Within GW (G0W0 from PBEsol), 4H-silicon carbide (P6₃mc) ((0001) in-plane biaxial strain of -2.4%) is found to have a calculated VBM–CBM gap of 2.87 eV. Experiment gives unstrained SiC (4H polytype, P63mc) a band gap of 3.26 eV.

cadmium fluoride (P3₁21) was studied in r2SCAN0, where its calculated VBM–CBM gap equals 5.63 eV. Experimentally, CdF2 (Fm-3m) has a band gap of 7.8 eV (an indirect gap, at an unstated temperature).

Ru2PtNi (P2/m) (at 5 GPa) was studied in r2SCAN meta-GGA, where its calculated VBM–CBM gap equals 0.00 eV.

Within r2SCAN meta-GGA, GaS₂SbTe (Imm2) (under an applied pressure of 3 GPa) (remark: doubtful: the gap is so narrow that the bands may be crossed or inverted) is found to have a calculated VBM–CBM gap of 0.07 eV.

Within DFT (PBE), BiInO₂Te (I4mm) is found to have a calculated VBM–CBM gap of 0.00 eV.

Within PBEsol+SOC, a 2D form of HfSe₄Ta is found to have a calculated VBM–CBM gap of 0.00 eV.

Within DFT (PBEsol), Si₂TiZr (Pmn2₁) is found to have a calculated VBM–CBM gap of 0.00 eV.

Within PBE+D3, LiNaClBr (R3m) is found to have a calculated VBM–CBM gap of 4.58 eV.

Ga₃InO₆ (R3) ((0001) in-plane biaxial strain of +3%) was studied in HSE06@PBE, where its calculated VBM–CBM gap equals 3.50 eV. Experimentally, In0.5Ga1.5O3 (alloy, monoclinic beta-Ga2O3 type (dominant), C2/m) has a band gap of 4.55 eV (film).

Within DFT-LDA, vacancy-ordered double perovskite rubidium hexachlorostannate (Fm3̄m) is found to have a calculated VBM–CBM gap of 2.26 eV. Experimentally, Rb2SnCl6 (Fm-3m) has an optical gap of 4.42 eV (powder, diffuse reflectance).

MoSeTe (P-3m1) (+1% biaxial strain in the (0001) plane) was studied in rev-vdW-DF2, where its calculated VBM–CBM gap equals 0.40 eV.

Within HSE06@PBE, InGa2AlO6 (R3) is found to have a calculated VBM–CBM gap of 4.60 eV.

Within DFT (PBEsol), ClCsI₂Sn (Pmmm) ((001) in-plane biaxial strain of -0.5%) is found to have a calculated VBM–CBM gap of 1.49 eV.

Within HSEsol, MoOSe (P4/nmm) is found to have a calculated VBM–CBM gap of 0.00 eV.

Within GW (G0W0 from PBE), MoO₆W (Amm2) is found to have a calculated VBM–CBM gap of 2.33 eV.

Within GW (G0W0 from PBE), BBe₂F₂LiO₃ (R32) is found to have a calculated VBM–CBM gap of 9.29 eV.

titanium orthosilicate (P6̄m2) was studied in HSE06 hybrid DFT, where its calculated VBM–CBM gap equals 5.80 eV.

Within BLYP+D3, AsGa₄Sb₃ (Cm) is found to have a calculated VBM–CBM gap of 0.00 eV. Experiment gives GaAs0.25Sb0.75 (alloy, F-43m) a band gap of 0.68 eV (polycrystal, 300 K, optical).

Within PBE+D3(BJ), CCu₃Se (Pmmm) ([100] axis strained by +1.5%, remaining dimensions unchanged) is found to have a calculated VBM–CBM gap of 0.00 eV.

Within optB88-vdW, As₂Ni₂Sr (P4/nmm) is found to have a calculated VBM–CBM gap of 0.00 eV. When As2Ni2Sr (I4/mmm) is measured, the band gap is 0 eV (a metal, no gap).

HfS₈W₂Zr (C2/m) was studied in HSE03, where its calculated VBM–CBM gap equals 0.00 eV.

GaN₃ScY (P3m1) was studied in AM05, where its calculated VBM–CBM gap equals 0.77 eV.

willemite-II silicon nitride (+2.4% (111) biaxial strain, out-of-plane dimension fixed) was studied in PBE0@PBE, where its calculated VBM–CBM gap equals 5.86 eV. Measurements on unstrained Si3N4 (amorphous) find a band gap of 5.0 eV (298 K).

Within DFT (PBEsol), ZrNbHf2Si4 (Pmmm) is found to have a calculated VBM–CBM gap of 0.00 eV.